Calculated properties

We ran DFT (r2SCAN) on Cs2TiBrICl4 [I4mm] and found that its computed electronic band gap is 1.40 eV. We ran DFT (PBE) on chalcopyrite copper indium diselenide (110) [#122] (film thickness 4.2 Å) and found that its computed electronic band gap is 1.20 eV. In the lab, bulk CuInSe2 (I-42d) shows a band gap of 1.04 eV (298 K). When M-type LuTaO4 [C2/c] is calculated with DFT (PBE), the computed electronic band gap is 4.21 eV. We ran DFT-LDA on Ge2 Ir1 Ni1 Pd2 [#115] and found that its computed electronic band gap is 0.00 eV. When cubic magnesium germanide (111) (film thickness 11.0 Å) is calculated with HSE06+D3(BJ), the computed electronic band gap is 0.95 eV. In the lab, bulk Mg2Ge (Fm-3m) shows a band gap of 0.54 eV (polycrystal). When zinc blende germanium carbide [#216] is calculated with HSE06@PBE, the computed electronic band gap is 2.42 eV. We ran PBEsol+U on zinc blende ZnS (110) [#216] (film thickness 9.5 Å) and found that its computed electronic band gap is 2.78 eV. In experiments on bulk ZnS (cubic, F-43m), the band gap is 3.67 eV (298 K). We ran DFT (PBE) on the (110) face of gallium phosphide (GaP) (film thickness 7.8 Å) and found that its computed electronic band gap is 1.29 eV. When bulk GaP (zinc blende, F-43m) is measured, the band gap is 2.34 eV (10 K). We ran rev-vdW-DF2 on 2H-tungsten disulfide [#194] and found that its computed electronic band gap is 0.96 eV. Measurements on WS2 (P63/mmc) find a band gap of 1.35 eV (2H, single crystal, 300 K, indirect, optical absorption). When the (110) face of niobium tetratelluride (NbTe<sub>4</sub>) [#124] (film thickness 13.8 Å) is calculated with DFT (PBEsol), the computed electronic band gap is 0.00 eV. When bulk NbTe4 (P4/mcc) is measured, the band gap is 0 eV (metallic, no gap). When Al1 As3 In2 [#44] is calculated with hybrid DFT (HSE06), the computed electronic band gap is 1.21 eV. When Ta [Im-3m] is calculated with SCAN, the computed electronic band gap is 0.00 eV. Measurements on it find a band gap of 0 eV (a metal, no gap). We ran PBE+D3(BJ) on ordered W<sub>0.5</sub>Mo<sub>0.5</sub>S<sub>2</sub> [#6] and found that its computed electronic band gap is 0.82 eV. As measured, W0.5Mo0.5S2 (alloy, P63/mmc) has a band gap of 1.4 eV (photoluminescence at ambient conditions). When Ge2 Mo1 Si4 W2 (001) [#5] (film thickness 20.1 Å) is calculated with HSEsol, the computed electronic band gap is 0.00 eV. We ran HSE06@PBE on the (11-20) surface of wurtzite AlSb [P63mc] (8.7 Å film) and found that its computed electronic band gap is 1.80 eV. As measured, bulk AlSb (F-43m) has a band gap of 1.58 eV (indirect). When 2H-tungsten ditelluride is calculated with DFT-LDA, the computed electronic band gap is 0.86 eV. In the lab, WTe2 (1T', 6-layer polytype) shows a band gap of 0.06 eV (quantum spin Hall monolayer on bilayer graphene/6H-SiC, ARPES). When Ge1 Si2 (010) [#44] (11.8 Å film with H-terminated surfaces) is calculated with HSE06@PBE, the computed electronic band gap is 1.57 eV. When Cd1 Mn3 Te6 Zn2 [#149] is calculated with DFT-LDA (remark: not the ground state), the computed electronic band gap is 0.00 eV. When tetragonal tungsten disilicide (101) [#139] (film thickness 8.9 Å) is calculated with DFT (PBE), the computed electronic band gap is 0.00 eV. Experiment gives WSi2 (hexagonal, P6222) a band gap of 0.4 eV (film, thermal gap from intrinsic region above 800 K, metastable phase, sheet resistivity vs temperature). When a sheet of 3R-molybdenum diselenide [#160] (number of layers: 4) is calculated with DFT (PBE), the computed electronic band gap is 0.82 eV. In experiments on MoSe2 (3-layer polytype, R3m), the optical gap is 1.4 eV (nanostructure, 2 layers, 4 K, photoluminescence). We ran HSEsol on Ag1 Cu1 O1 (100) [#95] (film thickness 8.8 Å) and found that its computed electronic band gap is 0.67 eV. We ran HSE06@PBE on the (010) face of niobium pentoxide (Nb<sub>2</sub>O<sub>5</sub>) [#59] (film thickness 6.4 Å) and found that its computed electronic band gap is 3.71 eV. Experiment gives bulk Nb2O5 (amorphous) a band gap of 3.4 eV. When C3 Ge1 Si3 Sn1 (010) [#8] (film thickness 3.4 Å) is calculated with DFT (PBEsol), the computed electronic band gap is 0.00 eV. We ran DFT (PBE) on ordered W<sub>0.5</sub>Mo<sub>0.5</sub>Ge<sub>0.5</sub>Si<sub>1.5</sub> (110) [#99] (film thickness 9.1 Å) and found that its computed electronic band gap is 0.00 eV.